Computed values

When h-boron nitride (under biaxial strain of +2.4% in the (0001) plane) is calculated with vdW-DF-cx, the cell volume per atom is 9.1 Å³/atom. Measurements on unstrained BN (P63/mmc) find a volume of 9.04 Å³/atom (diffraction). We ran PW91 on a two-dimensional structure of InSbSeTe2 (in-plane εxx = εyy = +6%) and found that its mh* (harmonic average over directions) is 0.677 m_e. We ran MACE-MPA-0 (machine-learned potential) on SnGeSi10 (space group Cm) (-3% biaxial strain in the (100) plane) and found that its cell volume per atom is 21.0 Å³/atom. When AlGaPAs (space group Pmm2, No. 25) is calculated with DFT (PBEsol), the longest P bond length in the first coordination shell is 2.380 Å.